Calculated properties

formula  symmetry  case  functional  remark  volume [Å3/atom]  experiment
PdMn2Hf3  P4/mmm, No. 123  +1% isotropic strain within the (110) plane  PBEsol  -  16.2  -
Zr3Ni4Si3Ge  Imm2  -  PBEsol  -  14.1  -
Ag3MnTi4  P4/mmm, No. 123  -  PBEsol  -  15.6  -
HgZn6Se7  R3m  -  HSE06  -  24.0  -
AgMgP  P4/nmm, No. 129  -  HSE12  -  17.7  -
Fe6IrGa  R-3m  -  HSE06  -  12.9  -
Ta2LaCsO6  Fm-3m, No. 225  -  SCAN  -  13.5  -
Ni3Ir8  C2/m, No. 12  +1.5% uniaxial deformation along [001]  PET-OMat-S (machine-learned potential)  -  13.7  -
In4Ga3As4Sb3  R3m, No. 160  P = 8 GPa  PET-OMat-S+D3(BJ) (machine-learned potential)  -  25.5  -
Co3PtGe4  C2/m  -  r2SCAN+rVV10  -  13.7  -
thortveitite-type YDS  -  -  PBEsol  -  13.0  volume = 12.92 Å³/atom (280 K, diffraction)
L12 Ga3Sc  Pm-3m, No. 221  -  PBEsol  -  16.6  volume = 17.17 Å³/atom (diffraction)
InCd3  Pm-3m, No. 221  +0.8% isotropic strain within the (001) plane  PBEsol  -  22.1  -
KTiTe2  R3m  -  HSE06  -  31.0  -
WTa4  I4/m, No. 87  -  LDA  -  16.9  -
C2H6Cl2SSe  P21  -  SevenNet-l3i5+D3(BJ) (machine-learned potential)  doubtful: it relaxed to a cell whose proportions differ from the given one's by over 8%  13.7  volume = 13.97 Å³/atom (100 K, diffraction)
Al6Eu2CaGe6  P-31m, No. 162  -  PBEsol  -  21.3  -
ScCsH2P2O8  P2_1/c, No. 14  +3% uniaxial deformation along [100]  PBEsol  -  12.9  unstrained ScCsH2P2O8 (P21/c): volume = 12.88 Å³/atom (295 K, diffraction)
CoTi2Te4  C2/m  -  BEEF-vdW  -  22.8  -
Cd2Hg4S3Se3  P3m1  -  Stillinger-Weber (force field)  -  26.4  -
Sb2O2Te  I4/mmm  -  PBEsol  -  18.3  -
GaRh6Zr  P4/mmm, No. 123  -  PBEsol  -  14.3  -
BeMgGe2As4  I-42m  -  PBEsol  -  22.0  -
Bi4Ga2MgSrBa  Cm, No. 8  -  PBEsol  -  29.8  -
ScSnIO6  P312  -  r2SCAN  -  12.3  -
antifluorite Li2Te  Fm-3m  -  MACE-MPA-0 (machine-learned potential)  -  23.0  volume = 22.93 Å³/atom (diffraction)
C2N4O4Te3  C2/c, No. 15  +2.4% uniaxial deformation along [010]  r2SCAN+D3(BJ)  -  17.9  -
Ta2O5  P-1  -  rev-vdW-DF2  doubtful: a label or description may not fit the structure that was computed  13.6  Ta2O5 (Pmmm): volume = 12.73 Å³/atom (diffraction)
TaK3Se3Te  Cmc2_1, No. 36  -  PET-OMat-S (machine-learned potential)  -  36.0  -
Cd2Nb5  I4/mmm, No. 139  -  PBEsol  -  18.3  -
Cu5Zn2Ni  Pmmm, No. 47  -  PBEsol  -  11.7  -
BiSn3Cu4Ba2  P-4m2, No. 115  -1% isotropic strain within the (100) plane  HSE06  -  24.1  -